Simulation summary

We ran r2SCAN meta-GGA on CdCl6Na2Pb [R3] (uniaxially strained by +1.5% along [1-100]) and found that its calculated energy band gap is 4.0 eV.

We ran HSE06 hybrid DFT on S2TeZn3 [I-4m2] (uniaxially strained by -0.5% along [001]) and found that its calculated energy band gap is 2.2 eV.

When IrPSe [Pmn2_1] (with the lattice vectors of IrPTe) is calculated with r2SCAN-L, the calculated energy band gap is 0.5 eV.

When AcCuO6Te [P312] (shear strain of +1.2% between the [11-20] and [0001] directions) is calculated with HSE06 hybrid DFT, the calculated energy band gap is 2.6 eV.

When 1T-HfSe2 is calculated with HSE06+D3, the calculated energy band gap is 1.1 eV. When it is measured, the band gap is 1.13 eV.

When ilmenite CdSnO3 [R-3] (-1.2% biaxial strain in the (10-10) plane) is calculated with RS-DDH, the calculated energy band gap is 3.4 eV. Experiment gives unstrained CdSnO3 (ilmenite, R-3) a band gap of 3.07 eV.

We ran HISS on Ir2MgSn2 [P-3m1] and found that its calculated energy band gap is 0.0 eV.

We ran vdW-DF-cx on V4GaSi [P4/mmm] and found that its calculated energy band gap is 0.0 eV.

We ran HLE16 on cubic AsB [F-43m] (6 GPa) and found that its calculated energy band gap is 1.8 eV. Experimentally, AsB (zincblende, F-43m) at ambient pressure has a band gap of 1.83 eV (single crystal, UV-Vis transmission).

When Ba2AuSb [P4/mmm] is calculated with DFT (PBEsol), the calculated energy band gap is 0.0 eV.

We ran WC+SOC on KScSe2 [R-3m] and found that its calculated energy band gap is 1.2 eV.

We ran LMBJ on cubic F2Sr [Fm-3m] (relaxed from the fluorite structure) and found that its calculated energy band gap is 11.3 eV.

We ran HSE06 hybrid DFT on InMoZr2 [P4/mmm] and found that its calculated energy band gap is 0.0 eV.

When AlInSb2 [P3m1] (under biaxial strain of +1.5% in the (11-20) plane) is calculated with DFT (PBEsol) (remark: doubtful: the gap is so narrow that the bands may be crossed or inverted), the calculated energy band gap is 0.1 eV.

When AlAsIn2P2 [Cm] is calculated with DFT (PBEsol), the calculated energy band gap is 0.8 eV.

When CdHgSe2 [Cm] (under biaxial strain of -1.5% in the (001) plane) is calculated with MS2 (remark: doubtful: the gap is so narrow that the bands may be crossed or inverted), the calculated energy band gap is 0.0 eV.

We ran evGW@r2SCAN on lithium niobite (LiNbO2) (uniaxially strained by -1% along [11-20]) and found that its calculated energy band gap is 2.7 eV.

We ran WC on In2N4ScY [P4/mmm] (under biaxial strain of +1.2% in the (001) plane) and found that its calculated energy band gap is 0.0 eV.

We ran HSE06 hybrid DFT on AlMo4Ti5 [P4/mmm] and found that its calculated energy band gap is 0.0 eV.

We ran HSE06 hybrid DFT on Na2AcYTe4 [P2/m] and found that its calculated energy band gap is 2.1 eV.

We ran r2SCANh on GeNNa [P6_3mc] and found that its calculated energy band gap is 2.8 eV.

When orthorhombic BaSi2 (uniaxially strained by -3% along [010]) is calculated with SCAN, the calculated energy band gap is 1.1 eV. In experiments on unstrained BaSi2 (Pnma), the band gap is 1.24 eV (diffuse reflectance).

We ran LDA (VWN) on Au2GaY2 [Cmmm] and found that its calculated energy band gap is 0.0 eV.

We ran DFT-LDA on S2SeSn3 [Immm] (with the lattice vectors of Pb3S2Se) and found that its calculated energy band gap is 0.0 eV.